Computed values

Calculations on Na2AgInF6 (space group Fm-3m) with DFT (PBEsol) yield a density ρ of 3.767 g cm⁻³, an average nearest-neighbour interatomic distance of 2.301 angstrom, an a-axis length of 8.771 angstrom and a ⟨dNN⟩ (Na site, 12-fold coordination) of 3.103 angstrom. Calculations on Ba2SiMnS6 (space group P-3m1) with DFT (PBEsol) yield a density ρ of 4.268 g cm⁻³, an average nearest-neighbour interatomic distance of 2.502 angstrom, an a-axis length of 6.604 angstrom, a lattice constant c of 5.666 angstrom and a ⟨dNN⟩ (Mn site, 6-fold coordination) of 2.333 angstrom. With r²SCAN+D3(BJ), we obtain for W2S3Se (space group Pmn21) a density ρ of 8.069 g cm⁻³, an average nearest-neighbour interatomic distance of 2.424 angstrom, an a-axis length of 3.201 angstrom, a length of lattice vector b of 5.539 angstrom and a lattice constant c of 12.60 angstrom. Calculations on rutile VO2 with r2SCAN meta-GGA yield a density ρ of 4.721 g cm⁻³, an average nearest-neighbour interatomic distance of 1.910 angstrom, an a-axis length of 4.541 angstrom, a lattice constant c of 2.830 angstrom and a ⟨dNN⟩ (V site, 6-fold coordination) of 1.916 angstrom. In experiments on it, the density is 4.65 g/cm³ (tetragonal, theoretical density) and a = 4.54 Å (rutile, X-ray diffraction). With PBE+D3(BJ), we obtain for WZrSSe3 (space group P3m1) a density ρ of 7.090 g cm⁻³, an average nearest-neighbour interatomic distance of 2.567 angstrom, an a-axis length of 3.429 angstrom, a lattice constant c of 12.51 angstrom and a ⟨dNN⟩ (Zr site, 6-fold coordination) of 2.595 angstrom. With DFT (PBEsol), we obtain for MgIn3 (space group Pm-3m) a density ρ of 6.498 g cm⁻³, an average nearest-neighbour interatomic distance of 3.218 angstrom, an a-axis length of 4.551 angstrom and a ⟨dNN⟩ (Mg site, 12-fold coordination) of 3.218 angstrom. Experimentally, it has a = 4.6 Å (L1_2 (AuCu3 type)). Calculations on alpha-cristobalite SiO2 (space group P41212) with r2SCAN meta-GGA yield a density ρ of 2.308 g cm⁻³, an average nearest-neighbour interatomic distance of 1.612 angstrom, an a-axis length of 4.993 angstrom, a lattice constant c of 6.937 angstrom and a closest interatomic contact involving silicon of 1.612 angstrom. In experiments on SiO2 (P41212), the density is 2.26 g/cm³ (cristobalite, X-ray density, phase in fly ash sintered at 1200 C, X-ray diffraction) and a = 4.978, c = 6.948 Å (α-cristobalite). Calculations on NbMg (space group Pm-3m) with DFT (PBEsol) yield a density ρ of 5.335 g cm⁻³, an average nearest-neighbour interatomic distance of 2.872 angstrom, an a-axis length of 3.317 angstrom and a ⟨dNN⟩ (Nb site, 8-fold coordination) of 2.872 angstrom. Calculations on zinc blende SiGe (space group F-43m) with DFT (PBEsol) yield a density ρ of 3.898 g cm⁻³, an average nearest-neighbour interatomic distance of 2.406 angstrom, an a-axis length of 5.557 angstrom and a ⟨dNN⟩ (Si site, 4-fold coordination) of 2.406 angstrom. Calculations on GaAl2B2N5 (space group R3m) with DFT (PBEsol) yield a density ρ of 4.050 g cm⁻³, an average nearest-neighbour interatomic distance of 1.696 angstrom, an a-axis length of 2.917 angstrom, a lattice constant c of 35.95 angstrom and a ⟨dNN⟩ (Ga site, 4-fold coordination) of 1.887 angstrom. Calculations on HfZrN2 (space group C2) with r2SCAN meta-GGA yield a density ρ of 10.49 g cm⁻³, an average nearest-neighbour interatomic distance of 2.249 angstrom, an a-axis length of 11.14 angstrom, a length of lattice vector b of 6.439 angstrom, a lattice constant c of 5.573 angstrom and an angle between the a and c axes of the conventional cell of 109.5 °. Calculations on ZrCoAs (space group P-42m) with DFT (PBE) yield a density ρ of 7.186 g cm⁻³, an average nearest-neighbour interatomic distance of 2.552 angstrom, an a-axis length of 6.031 angstrom and a lattice constant c of 5.720 angstrom. Calculations on Sr2ZrSnO6 (space group P4/mmm) with DFT (PBEsol) yield a density ρ of 5.798 g cm⁻³, an average nearest-neighbour interatomic distance of 2.207 angstrom, an a-axis length of 4.111 angstrom, a lattice constant c of 8.154 angstrom and a ⟨dNN⟩ (Sn site, 6-fold coordination) of 2.043 angstrom. Calculations on LaIn3 (space group Pm-3m) with DFT (PBE) yield a density ρ of 7.278 g cm⁻³, an average nearest-neighbour interatomic distance of 3.391 angstrom, an a-axis length of 4.796 angstrom and a ⟨dNN⟩ (In site, 12-fold coordination) of 3.391 angstrom. In experiments on LaIn3 (Pm-3m), a = 4.739 Å. Calculations on LaIr5 (space group P6/mmm) with r2SCAN meta-GGA yield a density ρ of 17.03 g cm⁻³, an average nearest-neighbour interatomic distance of 2.727 angstrom, an a-axis length of 5.358 angstrom, a lattice constant c of 4.313 angstrom and an average Ir-site bond length (first coordination sphere) of 2.662 angstrom. In the lab, LaIr5 (P6/mmm) shows a = 5.399, c = 4.203 Å (diffraction). Calculations on CoRhNiAl3 (space group P4mm) with DFT (PBEsol) yield a density ρ of 6.904 g cm⁻³, an average nearest-neighbour interatomic distance of 2.486 angstrom, an a-axis length of 2.909 angstrom, a lattice constant c of 8.569 angstrom and a ⟨dNN⟩ (Co site, 14-fold coordination) of 2.648 angstrom. With rVV10, we obtain for SbBN2 (space group P-6m2) a density ρ of 5.298 g cm⁻³, an average nearest-neighbour interatomic distance of 1.956 angstrom, an a-axis length of 3.388 angstrom, a lattice constant c of 5.062 angstrom and a ⟨dNN⟩ (Sb site, 3-fold coordination) of 1.956 angstrom. With rev-vdW-DF2, we obtain for W2SeTe3 (space group C2/m) a density ρ of 9.425 g cm⁻³, an average nearest-neighbour interatomic distance of 2.644 angstrom, an a-axis length of 28.51 angstrom, a length of lattice vector b of 3.477 angstrom, a lattice constant c of 6.016 angstrom and an angle between the a and c axes of the conventional cell of 101.4 °. Calculations on MgCuZn (space group Imma) with DFT (PBEsol) yield a density ρ of 5.763 g cm⁻³, an average nearest-neighbour interatomic distance of 2.631 angstrom, an a-axis length of 4.991 angstrom, a length of lattice vector b of 5.037 angstrom, a lattice constant c of 7.026 angstrom and a ⟨dNN⟩ (Cu site, 12-fold coordination) of 2.714 angstrom. Calculations on Heusler MnRu2Si (space group Fm-3m) (ε_biax = +3% in the (001) plane) with DFT (PBEsol) yield a density ρ of 9.161 g cm⁻³, an average nearest-neighbour interatomic distance of 2.562 angstrom, a d_min(Si–first shell) of 2.562 angstrom, a largest Si–ligand distance in the first coordination shell of 2.562 angstrom and an out-of-plane strain ε⊥ for the (001) orientation of -2.507 %. Calculations on VNbC2 (space group Imma) with r2SCAN meta-GGA yield a density ρ of 6.849 g cm⁻³, an average nearest-neighbour interatomic distance of 2.145 angstrom, an a-axis length of 6.136 angstrom, a length of lattice vector b of 8.674 angstrom and a lattice constant c of 6.117 angstrom. Calculations on V2O5 (space group I4/mmm) with DFT (PBEsol) yield a density ρ of 2.820 g cm⁻³, an average nearest-neighbour interatomic distance of 1.779 angstrom, an a-axis length of 4.944 angstrom, a lattice constant c of 8.764 angstrom and a ⟨dNN⟩ (V site, 5-fold coordination) of 1.792 angstrom. Experimentally, V2O5 (shcherbinaite, Pmmn) has a density of 3.36 g/cm³ (synthetic). Calculations on cubic CsPbBr3 (space group Pm-3m) with DFT (PBEsol) yield a density ρ of 4.731 g cm⁻³, an average nearest-neighbour interatomic distance of 3.185 angstrom, an a-axis length of 5.882 angstrom and a ⟨dNN⟩ (Pb site, 6-fold coordination) of 2.941 angstrom. Experiment gives it a = 5.874 Å (perovskite, high-temperature form). Experiment gives CsPbBr3 (orthorhombic, Pnma) a density of 4.87 g/cm³ (300 K). Calculations on Ru4GeSi3 (space group R3) with DFT (PBEsol) yield a density ρ of 8.823 g cm⁻³, an average nearest-neighbour interatomic distance of 2.396 angstrom, an a-axis length of 6.658 angstrom, a lattice constant c of 8.254 angstrom and a ⟨dNN⟩ (Ru site, 13-fold coordination) of 2.704 angstrom.